Computed values

In experiments on SbSI (Pnma), the volume is 29.49 Å³/atom (diffraction).
Task: estimate the PBE+D3(BJ) result for SbSI (antimony sulfide iodide) (Pnma).
Answer: average volume per atom 28.8 Å^3/atom

Task: estimate the DFT (LDA) result for GaAl3N4 (Pm-3m).
Answer: average volume per atom 8.4 Å^3/atom